DFT results

r2SCAN+D3 run on Br (Cmcm) finished: formation energy from the elements = -0.01 eV per atom
DFT-r2SCAN run on Mo3B (P422) finished: formation energy from the elements = -0.03 eV per atom
r2SCAN+rVV10 run on ordered TlIn0.5Ga0.5Te2 (I-42m) finished: formation energy from the elements = -0.46 eV per atom
DFT-r2SCAN run on Na2MgCuH6 (Fm-3m) finished: formation energy from the elements = -0.10 eV per atom
r2SCAN+rVV10 run on NaAlS2 (I-42d) finished: formation energy from the elements = -1.41 eV per atom
DFT-r2SCAN run on CuNiO2 (P3121) finished: formation energy from the elements = -0.92 eV per atom
DFT-r2SCAN run on Li4Ta2S7 (C2/m) finished: formation energy from the elements = -1.24 eV per atom
r2SCAN+rVV10 run on 3C-SiC finished: formation energy from the elements = -0.32 eV per atom [experimental value: formation enthalpy -73.19 kJ/mol (298.15 K)]
DFT-r2SCAN run on Fe3Ni3H2 (Cmmm) finished: formation energy from the elements = -0.02 eV per atom
DFT-r2SCAN run on CoIr2Pd2 (P-3m1) finished: formation energy from the elements = 0.02 eV per atom
r2SCAN+U+rVV10 run on Ruddlesden-Popper Sr3Cr2O7 (I4/mmm) finished: formation energy from the elements = -2.75 eV per atom
r2SCAN+rVV10 run on WTe2 (Pmn21) finished: formation energy from the elements = -0.12 eV per atom [experimental value: formation enthalpy -38 kJ/mol, or -0.131 eV/atom (single crystal, 298.15 K, fluorine combustion calorimetry)]
DFT-r2SCAN run on SrGaGe (P63/mmc) finished: formation energy from the elements = -0.64 eV per atom
DFT-r2SCAN run on KPt3B2 (P6/mmm) finished: formation energy from the elements = -0.32 eV per atom
DFT-r2SCAN run on SrSc2ThO6 (Pmn21) finished: formation energy from the elements = -3.78 eV per atom
DFT-PBE run on GdAlO3 (Imma) finished: formation energy from the elements = -3.24 eV per atom [experimental value: GdAlO3 (perovskite, Pnma): formation enthalpy -1785 kJ/mol, or -3.7001 eV/atom (298 K)]